At the r2SCAN+rVV10 level, monoclinic YSiSe3 (P21/c, #14) shows a volume of 24.1 Å³ per atom. At the DFT-r2SCAN level, LuZr2N3 (C2/m) shows a density of 8.94 g/cm³, an energy above competing phases of 7 meV/atom, a cohesive energy of 7.01 eV/atom and a states at Fermi level of 0.26 per eV per atom. According to DFT-r2SCAN, cubic Hf2TcOs(110) surface (Fm-3m, #225) has a surface energy of 2.73 J/m². At the r2SCAN+rVV10 level, tetragonal PbZrO4 (I41/a, #88) shows a formation energy of -2.38 eV per atom. At the DFT-r2SCAN level, orthorhombic Er2GaS(101) surface (Cmcm, #63) (remark: on (101), C next to Er, H to Er and Ga) shows a barrier to splitting gaseous CH4 in r2SCAN of 0.94 eV, a barrier to splitting adsorbed CH4 in r2SCAN of 1.14 eV, a transition-state energy for splitting CH4 in r2SCAN of 0.94 eV and an energy of CH4's fragments side by side in r2SCAN of 0.13 eV. At the G0W0 from r2SCAN (with r2SCAN's spin-orbit coupling added) level, rhombohedral Sr4CaO5 (R-3m, #166) shows a calculated least direct gap by G0W0 with spin-orbit coupling of 5.84 eV and a calculated excess of the least direct gap over the band gap by G0W0 with spin-orbit coupling of 0.17 eV. At the DFT-HSE06 level, monoclinic NaLaScSbO6 (Pc, #7) shows a calculated band gap of 5.73 eV. According to DFT-r2SCAN, hexagonal YCo3Ga2 (P6/mmm, #191) has a shear modulus of 59 GPa and a Young's modulus of 154 GPa. At the the study of a defect (r2SCAN, against HSE06's band edges, with one trapped carrier's self-interaction removed) level, the Mg_i defect in rutile (titanium dioxide) shows a defect's formation energy in mid-gap, under the growth that favours it of -0.93 eV and an interstitial's formation energy in mid-gap, from its element of -3.54 eV. According to an optimally tuned hybrid with spin-orbit coupling, Al2SeO6 (P42/mnm) has a calculated band gap of 4.60 eV. According to r2SCAN+U, CuCdF4 (I4/mcm) has a volume of 12.2 Å³ per atom. Experimentally, it has a volume of 12.21 Å³/atom (293 K, diffraction). At the an optimally tuned hybrid (PBE-based) level, rhombohedral Y3ScO6 (R-3, #148) shows a tuned share of exact exchange at short range of 27.0 % and a spread of the Wannier function that it's tuned on of 1.19 Å².